When Sn<sub>3</sub>GeSi<sub>2</sub> (P3m1) ((10-10) in-plane biaxial strain of +1%, no out-of-plane cell relaxation) is calculated with GFN1-xTB (tight binding), the elastic strain energy is 2.560 meV per atom and the average in-plane stress (tensile positive) is 1.451 GPa.
We ran LDA on rock-salt PbSe (Fm-3m) (at 1 GPa) and found that its mean atomic volume is 27.0 Å3/atom. As measured, PbSe (Fm-3m) at ambient pressure has a volume of 28.71 Å³/atom (diffraction).
We ran PET-OMat-S (machine-learned potential) on CoIrSi<sub>4</sub> (R-3m) and found that its mean atomic volume is 14.3 Å3/atom.
We ran PW91 on Fe2PtPd (Pmm2) and found that its electronic density of states near the Fermi level (within about 0.4 eV) is 0.809 states/eV per atom, its spin polarisation in the vicinity of the Fermi level is -45.41 % and its highest spin magnetic moment among all atomic sites is 3.002 μ_B.
When Mg<sub>2</sub>ZrSiO<sub>6</sub> (Pmm2) is calculated with MACE-MPA-0+D3(BJ) (machine-learned potential), the ΔE<sub>f</sub> is -2.80 eV/atom.
When a two-dimensional (2D) nanosheet of GeSc<sub>2</sub>S<sub>2</sub>Te<sub>2</sub> (biaxial strain ε<sub>∥</sub> = +1%) is calculated with LDA (remark: doubtful), the vacuum work function is 5.57 eV.
When TaTi<sub>2</sub>NbO<sub>8</sub> (Pmmm) is calculated with SCAN (remark: doubtful: it includes the strain energy of another functional's geometry), the ΔE<sub>f</sub> is -3.09 eV/atom.
We ran HSE06@PBE on MgPbSSe (R3m) (biaxial ε<sub>∥</sub> = -2.4%, (11-20) plane) and found that its calculated bandgap is 1.16 eV.
When AgPbAs (P4<sub>2</sub>/mmc) (P = 6 GPa) is calculated with revPBE, the electronic density of states near the Fermi level (within about 0.2 eV) is 0.255 states/eV per atom.
When Cd<sub>3</sub>SSe<sub>2</sub> (R3) is calculated with GLLB-SC, the calculated lowest direct band-gap energy E<sub>dir</sub> is 1.658 eV.
We ran SevenNet-l3i5 (machine-learned potential) on tetragonal perovskite BaTiO<sub>3</sub> (+2% [100] uniaxial strain, lateral dimensions fixed) and found that its lowest ω<sub>opt</sub>(Γ) (< 0 if imaginary) is -242.0 cm⁻¹.
When TiPBr (P3m1) is calculated with MACE-MPA-0+D3(BJ) (machine-learned potential), the ΔE<sub>f</sub> is -0.90 eV/atom.
We ran HSE on wolframite-type ScTaO<sub>4</sub> (P2/c) (biaxial ε<sub>∥</sub> = -1.5%, (001) plane) and found that its calculated lowest direct band-gap energy E<sub>dir</sub> is 5.850 eV.
When Y2Zn17 (R-3m) is calculated with GGA-PBEsol, the calculated bandgap is 0.00 eV.
When ZnO (P6<sub>3</sub>mc) is calculated with SevenNet-l3i5 (machine-learned potential), the ΔE<sub>f</sub> is -1.44 eV/atom. In experiments on ZnO (wurtzite, P63mc), the formation enthalpy is -83.17 kcal/mol.
When Pb<sub>4</sub>SnSe<sub>5</sub> (I4/mmm) is calculated with PET-OMAD-S (machine-learned potential), the G<sub>VRH</sub> is 21.72 GPa, the Hill Young's modulus E<sub>H</sub> is 56.66 GPa, the C<sub>11</sub> is 77.25 GPa, the C<sub>12</sub> is 57.24 GPa, the C<sub>13</sub> is 10.02 GPa and the C<sub>33</sub> is 124.9 GPa.